Computed values

* monoclinic Cu2CdGeTe2S2 (C2): DFT-HSE06 calculated Eg 1.0 eV
* GaTe (R-3m): DFT-HSE06 calculated Eg 0.8 eV [experiment: GaTe (layered, C2/m): band gap = 1.8 eV (0 K)]
* Ga2(CN2)3 (R-3c): DFT-HSE06 calculated Eg 3.1 eV
* GeSbTe3 (R-3): DFT-HSE06 calculated Eg 0.5 eV
* monoclinic EuCu11SiO4(PO4)3 (Cm): DFT-HSE06 calculated Eg 1.1 eV
* LiBa2Mg2Al5N8 (P-1): DFT-HSE06 calculated Eg 3.3 eV
* tetragonal GaSnSbO6 (P42nm): DFT (LDA) calculated Eg 1.3 eV
* monoclinic CsAsO3 (P21/c): DFT-HSE06 calculated Eg 5.6 eV
* monoclinic Os2GaAl3 (C2): DD-r²SCANH with spin-orbit coupling calculated Eg 0.8 eV
* Na3LiMg2Zn2F12 (I41/acd): DFT-HSE06 calculated Eg 7.3 eV
* monoclinic BiTa3O9 (P21/m): DFT-HSE06 calculated Eg 4.3 eV
* Sr3EuSn12O16 (P-6): r²SCANh calculated Eg 1.3 eV
* monoclinic NaBiS2 (C2/c): HSE06 with spin-orbit coupling calculated Eg 1.0 eV [experiment: NaBiS2 (alloy, Fm-3m): band gap = 1.4 eV (nanostructure, optical absorption)]
* tetragonal AgCuCdGeSe4 (I-4): DD-r²SCANH with spin-orbit coupling calculated Eg 0.6 eV
* BaB2O4 (P21/c): DFT-HSE06 calculated Eg 6.7 eV [experiment: BaB2O4 (R3c): band gap = 6.2 eV (direct)]
* rhombohedral AcMgFe7Sc15S32 (R3m): DFT-HSE06 calculated Eg 2.0 eV
* Cs2Ba2Te3 (I213): DFT-HSE06 calculated Eg 2.8 eV
* triclinic GdSb18As5S36 (P1): DFT-HSE06 calculated Eg 1.9 eV
* monoclinic SiBAsO6 (P21): r²SCAN+rVV10 calculated Eg 5.3 eV
* monoclinic MgSc4Al6O16 (C2/m): PBE0 calculated Eg 6.9 eV
* NiIn6Hf(BO3)8 (R-3): DFT-HSE06 calculated Eg 4.8 eV
* monoclinic Sr5GdMg6O12 (P21/m): DFT-r2SCAN calculated Eg 0.8 eV
* tetragonal Na2GaAlO4 (I-4): DFT-HSE06 calculated Eg 5.3 eV
* Sc2SbSe (Pnma): DFT-r2SCAN calculated Eg 0.0 eV